DFT results

With r2SCAN, we obtain for Cr2SiB2 (P63/mmc) (spin-paired calculation) a volume of 9.4 Å³/atom.
Calculations on Be2MgSe3 (Cmc21) with r2SCAN+rVV10 yield a volume of 19.8 Å³/atom.
Calculations on Co2TlSbO6 (P312) with r2SCAN yield a volume of 14.7 Å³/atom.
With r2SCAN+rVV10, we obtain for Na3TaS4 (P-421c) a volume of 22.5 Å³/atom.
Calculations on NaTe3 (P-3c1) with r2SCAN+rVV10 yield a volume of 32.0 Å³/atom.
With HSE06, we obtain for LiB3O5 (lithium triborate) (Pna21) a volume of 7.3 Å³/atom.
With r2SCAN, we obtain for Li11N4 (P-6m2) a volume of 11.7 Å³/atom.
Calculations on Ru4GdSrP4 (P4/mmm) with r2SCAN yield a volume of 17.1 Å³/atom.
With r2SCAN+U+rVV10, we obtain for SnMnF4 (Fdd2) a volume of 14.0 Å³/atom.
With r2SCAN, we obtain for K2BaSnTe4 (I-42m) a volume of 38.2 Å³/atom.
With r2SCAN+U, we obtain for Ac2NiO4 (I4/mmm) a volume of 14.6 Å³/atom.
Calculations on V5KS8 (Cm) with r2SCAN yield a volume of 18.3 Å³/atom.
Calculations on Ir3LuB (Pm-3m) with r2SCAN yield a volume of 14.5 Å³/atom.
With HSEsol, we obtain for Be2AgBS4 (I-42m) a volume of 14.9 Å³/atom.
Calculations on Au4PbSrS4 (C2) with optB86b-vdW yield a volume of 24.0 Å³/atom.
Calculations on AgOsO3 (C2/m) with r2SCAN yield a volume of 13.6 Å³/atom.
With r2SCAN+rVV10, we obtain for Cu2Ca3O4Cl2 (I4/mmm) a volume of 14.1 Å³/atom.
With r2SCAN+rVV10, we obtain for Y2NaI6 (P312) a volume of 38.9 Å³/atom.
Calculations on Au5K3 (P63/mmc) with r2SCAN yield a volume of 25.4 Å³/atom.
With r2SCAN, we obtain for Hf2Np2Ba3O13 (I4/mmm) a volume of 14.7 Å³/atom.
With r2SCAN, we obtain for Cd3Pt4Cs2 (Ibam) a volume of 27.5 Å³/atom.
With r2SCAN, we obtain for Na5Ni3O8 (C2/m) a volume of 9.9 Å³/atom.
Calculations on CoNi2Si (I4/mmm) with r2SCAN yield a volume of 10.6 Å³/atom.
Calculations on SiNH6I (P21/m) with PBE+D3 yield a volume of 13.2 Å³/atom.
As measured, TiCsF4 (P4/nmm) has a volume of 16.91 Å³/atom (diffraction). Calculations on TiCsF4 (Imma) with r2SCAN yield a volume of 19.5 Å³/atom.
Calculations on NiKGe (P4/nmm) with r2SCAN+rVV10 yield a volume of 28.1 Å³/atom.
With r2SCAN, we obtain for RuVP2 (P-3m1) (spin-paired calculation) a volume of 13.7 Å³/atom.
With r2SCAN, we obtain for BaMg2CdIn (I4mm) a volume of 29.7 Å³/atom.
Experimentally, Eu2CN2Cl2 (C2/m) has a volume of 20.79 Å³/atom (diffraction). Calculations on Eu2CN2Cl2 (C2/m) with r2SCAN yield a volume of 20.5 Å³/atom.
In the lab, ZrCl3 (C2/m) shows a volume of 40.84 Å³/atom (diffraction). Calculations on ZrCl3 (zirconium trichloride) (P21/m) with r2SCAN+D4 yield a volume of 24.9 Å³/atom.
With r2SCAN+rVV10, we obtain for Mn9Se8Br2 (P2) a volume of 25.4 Å³/atom.
With r2SCAN, we obtain for RuLaNH2 (P4/mmm) a volume of 11.1 Å³/atom.